First-principles data

| crystal | symmetry | system | method | remark | result | expt. |
|---|---|---|---|---|---|---|
| shandite-type Tl₂Ni₃S₂ | - | Cl_S, 12.5% Cl | PBE | doubtful: the average over energy may be far from the value at the Fermi level itself, and can even change the other way | density of states within about 0.4 eV of the Fermi energy 0.596 states/eV per atom | - |
| thortveitite (Sc₂Si₂O₇) | - | (110) slab, 10.3 Å film | rigid-ion Morse (force field) | - | surface formation energy 1.2 J/m^2 | - |
| BiSnSbTe₄ | R3m, rhombohedral | - | rev-vdW-DF2 | doubtful: the gap is so narrow that the bands may be inverted | conduction-band effective mass 0.10 m0 | - |
| Fe₄CoMnO₈ | F4̄3m, cubic | - | PBEsol | doubtful | magnetization M 0.9 μB per atom | Co0.5Mn0.5Fe2O4 (Fd-3m): saturation moment per atom = 0.53 μB (nanostructure, 4.2 K, VSM to 12 T) |